Calculated properties

## NiO (nickelous oxide) (space group Fm-3m, no. 225)
BEEF-vdW, with its ensemble's spread results
formation enthalpy: -0.68 eV atom⁻¹
experimental value: formation enthalpy -244 kJ/mol (298 K)

## WB4 (tungsten tetraboride) (space group P6_3/mmc, no. 194)
RPBE results
a: 2.971 angstrom
length of lattice vector c: 11.042 angstrom

## Ca4LaO(BO3)3 (lanthanum calcium oxoborate) (space group Cm, no. 8)
rev-vdW-DF2 results
formation enthalpy: -3.15 eV atom⁻¹

## Y2Mo4O15 (space group P21/c)
revTPSS results
theoretical bandgap: 3.43 eV
experimental value: band gap 3.5 eV (monoclinic, powder, UV-vis diffuse reflectance)

## AlB2-type magnesium diboride
r²SCAN0 results
Debye temperature: 1089 K
experimental value: Debye temperature 920 K (calorimetric, effective value from 300 K specific heat)

## ZrGeTe4 (space group Cmc2_1, no. 36)
rVV10 results
a: 4.071 angstrom
lattice parameter b: 16.324 angstrom
length of lattice vector c: 11.236 angstrom
experimental value: a = 3.979, b = 15.93, c = 10.996 Å (150 K, diffraction, on the paper's own axes)

## HoPt2 (space group Fd-3m)
r²SCAN+D4 results
formation enthalpy: -1.20 eV atom⁻¹

## BaIn2O4 (space group P21/c)
AM05 results
volume per atom: 14.8 A^3/atom
experimental value: volume 14.68 Å³/atom (diffraction)

## cubic Laves phase NbCo2
PBE+D3 results
a: 6.660 angstrom
experimental value: a = 6.784 Å (X-ray powder diffraction)

## Ce3Ga3Ge2O10S3 (space group P-62c)
vdW-DF-cx results
theoretical bandgap: 0.00 eV

## perovskite rubidium trifluoromanganate
B3LYP results
a: 4.285 angstrom
experimental value: a = 4.25 Å

## WTe2 (tungsten(IV) telluride) (space group Pmn2_1, no. 31)
revPBE+D3 results
remark: without LO-TO splitting
maximum zone-center phonon frequency (no LO-TO splitting): 238 cm⁻¹

## marcasite iron ditelluride
rVV10 results
m_spin(Fe): 0.00 Bohr magnetons

## C15 ZrFe2 (space group Fd-3m)
HSEsol results
bulk modulus: 133 GPa
experimental value: bulk modulus 148.2 GPa (longitudinal and transverse sound velocities)

## barite (barium sulphate)
HSE06+D3 results
formation enthalpy: -2.46 eV atom⁻¹
experimental value: formation enthalpy -1465 kJ/mol (298.15 K)

## tephroite (dimanganese silicate)
vdW-DF2 results
remark: in its own antiferromagnetic order
magnetization M: 0.00 μ_B/atom

## niningerite (magnesium monosulfide), geometry optimized at the r²SCAN+rVV10 level
r2SCAN meta-GGA results
remark: of the electrons alone, at long wavelengths
refractive index (RI): 2.21
birefringence magnitude: 0.000
experimental value: refractive index 2.271 (B1, at 589 nm)

## Sr2ZnSn2OS6 (space group P-421m)
r²SCAN+D3 results
formation enthalpy: -1.43 eV atom⁻¹

## Al (space group Fm-3m)
revTPSS results
a: 4.006 angstrom
experimental value: a = 4.05 Å

## body-centered cubic elemental lithium
HSEsol results
a: 3.457 angstrom
experimental value: a = 3.491 Å

## kagome Fe3Sn2 (space group R-3m, no. 166)
r²SCAN0 results
m_spin(Fe): 3.13 Bohr magnetons
experimental value: ordered moment 2.02 μB (rhombohedral, for Fe, 4.2 K)

## cubic perovskite potassium trifluorocobaltate(II)
PBE0 results
remark: without LO-TO splitting
maximum zone-center phonon frequency (no LO-TO splitting): 414 cm⁻¹
experimental value: highest zone-centre phonon 422.9 cm⁻¹ (infrared reflectivity fit)

## monoclinic copper germanium sulphide
GGA-PBEsol results
volume per atom: 17.9 A^3/atom

## Y5Sn3 (space group P6_3/mcm, no. 193)
HSEsol results
magnetization M: 0.00 μ_B/atom